Simulation summary

Crystal  Symmetry  System  measured  Method  Computed energy band gap [eV]
lonsdaleite (C)  P63/mmc  (10-10) surface, 4.3 Å film, hydrogen-capped  bulk C (diamond, Fd-3m): band gap 5.47 eV  r2SCAN+D4  2.98